DFT results

rhombohedral YInS3 (space group R3c) by BEEF-vdW (remark: doubtful) -> hole mass (harmonic mean over directions) 1.197 m_e
MnP-type WP (space group Pnma) by HSE06 (remark: without LO-TO splitting) -> top optical phonon 439 cm⁻¹
rhombohedral Au2RuBr6 (space group R-3) by PBEsol (remark: doubtful: it includes the strain energy of another functional's geometry) -> energy of formation -0.23 eV per atom
tetragonal MgAg2SiSe4 (space group I-4) by r2SCAN+rVV10 -> mean electron mass 0.17 electron masses
monoclinic Rb2LaScS4 (space group P2/m) by r²SCAN -> volume 27.7 Å³ per atom
rhombohedral Y3GaO6 (space group R3) by PBEsol -> mean electron mass 0.44 electron masses
Co3Pt (space group Pm-3m) by MGGAC -> density of states within about 0.4 eV of the Fermi level 0.792 states/eV per atom, spin polarisation near the Fermi level -68.93 %, largest spin moment on one atom 2.054 μB
Li3Sb (space group Fm-3m) by AM05 -> lowest optical phonon at the zone centre (negative if imaginary) 189.5 cm⁻¹
monoclinic Ti2NbC (space group C2/m) by revTPSS -> density of states within about 0.2 eV of the Fermi level 0.865 states/eV per atom, mean Fermi velocity 2.988 10⁵ m/s
V2InN (space group R-3m) by MACE-MPA-0 (machine-learned potential) -> shear modulus (Hill average) 52.87 GPa, Young's modulus (Hill average) 138.8 GPa, elastic constant C11 193.8 GPa, elastic constant C12 67.35 GPa, elastic constant C13 86.20 GPa, elastic constant C33 258.9 GPa
orthorhombic CdBeSSe (space group Pmn2_1), under biaxial strain of +2.4% in the (001) plane by PBEsol -> calculated smallest direct gap 1.900 eV
tetragonal ScZrGa (space group P4/nmm) by PBEsol -> resistivity at 300 K 48.1 μΩ cm
rhombohedral Rb2Au6SiGe (space group R3m) by optB88-vdW (remark: doubtful: the gap is so narrow that the bands may be crossed or inverted) -> calculated band gap 0.10 eV
Mg2RuH6 (space group Fm-3m) by PBEsol+DMFT -> largest lasting moment of a d shell in the paramagnet 0.021 μB, largest instantaneous moment of a d shell 1.200 μB
villiaumite (NaF), under biaxial strain of -1.5% in the (111) plane by PBEsol -> volume 12.1 Å³ per atom [expt.: unstrained NaF (Fm-3m): volume = 12.44 Å³/atom (303 K, diffraction)]
rhombohedral Mg2Be3STe4 (space group R3m) by PBEsol -> energy of formation -0.51 eV per atom
Zr2TiSe4Te2 (space group C2/m) by rVV10 -> density of states within about 0.2 eV of the Fermi level 0.293 states/eV per atom, shear modulus (Hill average) 18.82 GPa, Young's modulus (Hill average) 46.92 GPa, Poisson's ratio (Hill average) 0.246
cubic BeMg3Te4 (space group P-43m) by r2SCAN0 -> volume 30.3 Å³ per atom
Pt2SSe (space group P-4m2), -3% uniaxial strain along [110] by SG4 (remark: without LO-TO splitting) -> top optical phonon 434 cm⁻¹
trigonal InAl3SbAs3 (space group P3m1), under biaxial strain of -3% in the (10-10) plane by PBEsol -> lowest optical phonon at the zone centre (negative if imaginary) 28.45 cm⁻¹
orthorhombic AgAl3 (space group Cmcm) by EAM (force field) -> volume 16.7 Å³ per atom
TaTi3Mo4 (space group Pmmm) by PBEsol -> energy of formation -0.08 eV per atom
rhombohedral RbICl2 (space group R-3m) by PBEsol (remark: without LO-TO splitting) -> top optical phonon 262 cm⁻¹
rhombohedral BeHgZn2S4 (space group R3m), uniaxial [1-100] strain of +0.75% by r²SCAN (remark: without LO-TO splitting) -> top optical phonon 597 cm⁻¹